{"compound": "In4SSeTe4", "space_group": "Cm, no. 8", "method": "optB88-vdW", "DOS within ~0.2 eV of EF [states/eV per atom]": 0.221}
{"compound": "FMoTe2", "space_group": "R-3m, no. 166", "system": "on the lattice of CrTe2F", "method": "r2SCAN", "DOS within ~0.2 eV of EF [states/eV per atom]": 0.428, "average vF [10⁵ m/s]": 4.242, "spin polarization P close to the Fermi level [%]": 19.71, "maximum local spin moment [μB]": 1.992}
{"compound": "Nb3Ru4Ti", "space_group": "I4/mmm, no. 139", "system": "on the lattice of Nb3Ru4Cu", "method": "HSE06", "DOS within ~0.2 eV of EF [states/eV per atom]": 0.854}
{"compound": "Al3O", "space_group": "P6322, no. 182", "method": "WC", "DOS within ~0.2 eV of EF [states/eV per atom]": 0.292}
{"compound": "ZrRu5Si4", "space_group": "P4/mmm", "method": "SOGGA", "DOS within ~0.2 eV of EF [states/eV per atom]": 0.382}
{"compound": "Re3Ge", "space_group": "I4/mmm", "method": "vdW-DF-cx", "DOS within ~0.2 eV of EF [states/eV per atom]": 1.163, "average vF [10⁵ m/s]": 3.932}
{"compound": "SbSc", "space_group": "P63/mmc, no. 194", "system": "started as wurtzite", "method": "LDA", "DOS within ~0.2 eV of EF [states/eV per atom]": 0.130, "modulus of rigidity (Hill average) [GPa]": 11.13, "polycrystalline Young's modulus (Hill) [GPa]": 31.38, "total energy with respect to the NaCl-type structure [meV per atom]": 281.1, "Poisson's ratio (Voigt–Reuss–Hill average)": 0.409}
{"compound": "As4Ca2Ir3", "space_group": "P4mm, no. 99", "method": "r2SCAN", "remark": "doubtful", "DOS within ~0.2 eV of EF [states/eV per atom]": 0.363}
{"compound": "SeTeZr", "space_group": "P3m1, no. 156", "system": "+2.4% biaxial strain in the (0001) plane", "method": "MGGAC", "DOS within ~0.2 eV of EF [states/eV per atom]": 0.119}
{"compound": "Ge4Ir3", "space_group": "R-3m, no. 166", "method": "vdW-DF-cx", "DOS within ~0.2 eV of EF [states/eV per atom]": 0.366}
{"compound": "MgSe5Sn4", "space_group": "R-3m, no. 166", "method": "vdW-DF-C09", "DOS within ~0.2 eV of EF [states/eV per atom]": 0.024}
{"compound": "O3Sc2Ti", "space_group": "P-3m1, no. 164", "method": "TM", "DOS within ~0.2 eV of EF [states/eV per atom]": 0.469}
{"compound": "Bi2CsFe2", "space_group": "I4/mmm, no. 139", "method": "r2SCAN", "DOS within ~0.2 eV of EF [states/eV per atom]": 0.449, "spin polarization P close to the Fermi level [%]": -33.00, "maximum local spin moment [μB]": 2.892}
{"compound": "CrMoAs2", "space_group": "Pmc21", "system": "at 8 GPa", "method": "HSE06", "DOS within ~0.2 eV of EF [states/eV per atom]": 0.377}
{"compound": "MoSbZr2", "space_group": "P4/mmm, no. 123", "method": "BLYP", "DOS within ~0.2 eV of EF [states/eV per atom]": 0.666, "average vF [10⁵ m/s]": 4.247}
{"compound": "Cr2N4TiV", "space_group": "Pmm2, no. 25", "system": "at 1.5 GPa", "method": "PBEsol", "remark": "doubtful", "DOS within ~0.2 eV of EF [states/eV per atom]": 0.448, "spin polarization P close to the Fermi level [%]": -44.28, "maximum local spin moment [μB]": 2.157}
{"compound": "Al2PbRb2Sn", "space_group": "P4mm, no. 99", "system": "+6.75% shear strain between [110] and [001]", "method": "r2SCAN", "remark": "doubtful", "DOS within ~0.2 eV of EF [states/eV per atom]": 0.148}
{"compound": "S", "space_group": "P41212, no. 92", "system": "at 4 GPa", "method": "r2SCAN+D3(BJ)", "remark": "doubtful", "DOS within ~0.2 eV of EF [states/eV per atom]": 0.438}
{"compound": "Se3Ti2", "space_group": "R-3m, no. 166", "system": "+2% uniaxial strain along [11-20], other dimensions held", "method": "r2SCAN+rVV10+SOC", "DOS within ~0.2 eV of EF [states/eV per atom]": 0.736}
{"compound": "SSn2", "space_group": "P63/mmc, no. 194", "method": "PBEsol", "DOS within ~0.2 eV of EF [states/eV per atom]": 0.371}
{"compound": "In4PdPt", "space_group": "P4/mmm, no. 123", "method": "TM", "DOS within ~0.2 eV of EF [states/eV per atom]": 0.397}
{"compound": "Al2B2MoNb3", "space_group": "P3m1, no. 156", "method": "TPSS", "DOS within ~0.2 eV of EF [states/eV per atom]": 0.391}
{"compound": "Ge3SiTi2", "space_group": "C2, no. 5", "method": "AM05", "DOS within ~0.2 eV of EF [states/eV per atom]": 0.368}
{"compound": "CoCu5", "space_group": "C2/m, no. 12", "system": "on the lattice of CoNi5", "method": "PBEsol", "DOS within ~0.2 eV of EF [states/eV per atom]": 0.823, "spin polarization P close to the Fermi level [%]": -55.05, "maximum local spin moment [μB]": 1.029}
{"compound": "Co4Fe3Sn", "space_group": "P4/mmm, no. 123", "system": "on the lattice of Fe3Co4Ge", "method": "TM", "DOS within ~0.2 eV of EF [states/eV per atom]": 0.693, "spin polarization P close to the Fermi level [%]": -52.05, "maximum local spin moment [μB]": 2.767}
{"compound": "AlAu4Zn2", "space_group": "I4/mmm, no. 139", "system": "+2.4% biaxial strain in the (001) plane, other dimensions held", "method": "SCAN+rVV10", "DOS within ~0.2 eV of EF [states/eV per atom]": 0.287}
{"compound": "CoNi", "space_group": "Pnma, no. 62", "method": "OFR2", "DOS within ~0.2 eV of EF [states/eV per atom]": 0.821, "spin polarization P close to the Fermi level [%]": -67.30, "maximum local spin moment [μB]": 1.792, "experiment": "CoNi (Fm-3m): ordered moment 1.8 μB (for Co, neutron diffraction)"}
{"compound": "NbTiCSi", "space_group": "R3m", "method": "PBEsol", "DOS within ~0.2 eV of EF [states/eV per atom]": 0.595, "average vF [10⁵ m/s]": 4.227}
{"compound": "Fe3Pt", "space_group": "Pm-3n, no. 223", "system": "spins 120° order", "method": "r2SCAN", "DOS within ~0.2 eV of EF [states/eV per atom]": 0.984, "maximum local spin moment [μB]": 2.997, "energy referenced to the calculation started from parallel spins [meV per Fe atom]": 287.2, "experiment": "Fe3Pt (Pm-3m): ordered moment 2.7 μB (for Fe)"}
{"compound": "TaNbSe8", "space_group": "P422", "method": "AM05", "DOS within ~0.2 eV of EF [states/eV per atom]": 0.254}
{"compound": "HfS3TeV", "space_group": "P3m1, no. 156", "system": "+1.5% biaxial strain in the (0001) plane", "method": "rev-vdW-DF2", "DOS within ~0.2 eV of EF [states/eV per atom]": 0.438, "spin polarization P close to the Fermi level [%]": 70.85, "maximum local spin moment [μB]": 1.198, "total energy per atom referenced to zero strain [meV per atom]": 3.817, "avg. in-plane stress (+ = tension) [GPa]": 1.889}
{"compound": "CoO4V", "space_group": "Cmmm, no. 65", "system": "+2% biaxial strain in the (100) plane", "method": "MS2", "DOS within ~0.2 eV of EF [states/eV per atom]": 0.261}